According to PET-OMat-S (machine-learned potential), La2Rh4ZnIn5 (space group Cmmm, no. 65) (remark: doubtful: the cell and its end members may not have kept one structure) has a mixing enthalpy with respect to P6/mmm LaRh2Zn3 and P6/mmm LaRh2In3 of 7.158 meV per atom.
According to r²SCAN, HfRuIrSi2 (space group I-4m2) has a heat of formation of -0.87 eV per atom.
According to GGA-PBEsol, Cu2CdSiSe4 (space group Pmn21) (+3% uniaxial strain along [010], other dimensions held) has a strain energy of 5.948 meV per atom and an applied uniaxial stress (σ > 0 for tension) of 2.845 GPa.
According to SCAN, Sn2GeSi5 (space group P-42m, no. 111) (+4.5% strain along the [110] axis, no transverse cell relaxation) (remark: doubtful: the gap is so narrow that the bands may be crossed or inverted) has a calculated direct gap E_g,dir of 0.221 eV.
According to PET-MAD-S 1.6+D3(BJ) (machine-learned potential), Hg2AtBr3 (space group Cm, no. 8) has a cell volume per atom of 34.9 A^3/atom.
According to HSE06, TaZnGaGe (space group I-4m2, no. 119) has a heat of formation of -0.10 eV per atom.
At the SevenNet-0 (machine-learned potential) level, TiWRuAl3 (space group Amm2, no. 38) shows a frequency of the lowest Γ-point optical mode (negative values denote imaginary frequencies) of 62.80 1/cm.
At the GGA-PBEsol level, Nb4Li3 (space group P6/mmm, no. 191) (remark: doubtful) shows a density of states N(E) averaged over approximately E_F ± 0.2 eV of 1.038 states/eV per atom.
According to HSE12s, BaMg2Au2 (space group I4/mmm, no. 139) (remark: without LO-TO splitting) has a maximum zone-center phonon frequency (no LO-TO splitting) of 246 1/cm.
At the MACE-MPA-0 (machine-learned potential) level, BaCaPd4Zn4 (space group Cmmm, no. 65) shows a cell volume per atom of 20.8 A^3/atom.
In the lab, In0.75Ga0.25P (P63mc) shows a band gap of 1.6 eV (nanostructure, 10 K, photoluminescence assigned to band-to-band emission). At the rSCAN level, In3GaP4 (space group Pm, no. 6) shows a calculated E_g of 1.03 eV.
At the r²SCAN level, Na2LiSbS4 (space group P-42m) (remark: without LO-TO splitting) shows a maximum zone-center phonon frequency (no LO-TO splitting) of 412 1/cm.
According to LDA, VGe2 (space group I4/mmm) has a frequency of the lowest Γ-point optical mode (negative values denote imaginary frequencies) of 174.6 1/cm.
At the PET-OMAD-S (machine-learned potential) level, In2SbBi (space group I-42d, no. 122) shows a C44 of 23.92 GPa, a VRH Poisson's ratio of 0.288, a polycrystalline longitudinal elastic wave velocity v_l of 3.069 km/s, an aggregate shear-wave velocity V_S of 1.675 km/s and a θ_D^el of 168.2 K.
At the HSE06 level, Ni2Cu (space group P-3m1, no. 164) shows a calculated E_g of 0.00 eV.
At the HSE06 level, CsTl2BiF6 (space group R3) (remark: without LO-TO splitting) shows a maximum zone-center phonon frequency (no LO-TO splitting) of 435 1/cm.
According to LDA, InGaAl4Te6 (space group Cm, no. 8) has a calculated E_g of 1.24 eV.
At the GGA-PBEsol level, AgCu2InSe4 (space group I-42m, no. 121) shows a frequency of the lowest Γ-point optical mode (negative values denote imaginary frequencies) of 51.20 1/cm.
According to r²SCAN, Cd3WN4 (space group I-42m, no. 121) has a crystal density of 7.848 g cm⁻³, an average distance from each atom to its closest neighbor of 2.016 Å, a cell parameter a of 4.999 Å, a lattice parameter c of 9.772 Å and a ⟨d_NN⟩ (Cd site, 4-fold coordination) of 2.255 Å.
According to GGA-PBEsol, EuOH (space group R-3m) has a cell volume per atom of 13.2 A^3/atom.
At the GGA-PBEsol level, CuAlI4 (space group I-4) shows a frequency of the lowest Γ-point optical mode (negative values denote imaginary frequencies) of 38.44 1/cm, an isotropic average of the lattice thermal conductivity tensor at room temperature of 0.472 W/(m·K), a phonon thermal conductivity κ_ph in the plane normal to c at room temperature of 0.378 W/(m·K) and a directionally averaged lattice thermal conductivity at room temperature without isotope scattering of 0.472 W/(m·K).
At the r2SCAN+D3(BJ) level, InTe (space group R-3m) (-2.4% biaxial strain in the (0001) plane, other dimensions held) shows an average distance from each atom to its closest neighbor of 2.793 Å, a shortest Te nearest-neighbour distance of 2.823 Å and a maximum distance from Te to its first-shell neighbors of 2.823 Å.
At the GGA-PBEsol level, Ag3TiF7 (space group R3m, no. 160) (uniaxial strain ε = +2% along [11-20]) shows a static k value of 11.4.
According to MACE-MPA-0+D3(BJ) (machine-learned potential), CuV2O6 (space group P-1) (-1% uniaxial strain along [001]) has a frequency of the lowest Γ-point optical mode (negative values denote imaginary frequencies) of 100.9 1/cm.
At the HSE06 level, HgMg5S3Se3 (space group P3m1, no. 156) (remark: without LO-TO splitting) shows a maximum zone-center phonon frequency (no LO-TO splitting) of 388 1/cm.
According to PET-OMAD-S (machine-learned potential), Cs2BaCd2Se4 (space group C2/m, no. 12) (uniaxial strain ε = +3.6% along [100]) has a strain energy of 5.046 meV per atom and an applied uniaxial stress (σ > 0 for tension) of 1.258 GPa.
At the PET-OMAD-S (machine-learned potential) level, Zn2SeTe (space group R-3m, no. 166) shows a heat of formation of -0.28 eV per atom.
Experimentally, unstrained BP (zincblende, F-43m) has a thermal conductivity of 4.6 W/(cm K). According to PET-OMat-S (machine-learned potential), c-boron phosphide ((110)-plane biaxial strain: -2%) has an isotropic average of the lattice thermal conductivity tensor at room temperature of 503.0 W/(m·K) and a directionally averaged lattice thermal conductivity at room temperature without isotope scattering of 569.0 W/(m·K).
According to GGA-PBEsol, Lu3InS6 (space group R3, no. 146) has a heat of formation of -1.66 eV per atom.
At the GGA-PBEsol level, Ti6N (space group P-31m, no. 162) ((0001)-plane biaxial strain: +0.5%) shows a frequency of the lowest Γ-point optical mode (negative values denote imaginary frequencies) of 159.0 1/cm.
At the HSE06 level, Co2AlGe2 (space group P-3m1, no. 164) (remark: without LO-TO splitting) shows a maximum zone-center phonon frequency (no LO-TO splitting) of 358 1/cm.
According to mBEEF, Zr4MgSn (space group I422, no. 97) (lattice parameters set to Zr4AlSn values) has a density of states N(E) averaged over approximately E_F ± 0.2 eV of 0.949 states/eV per atom.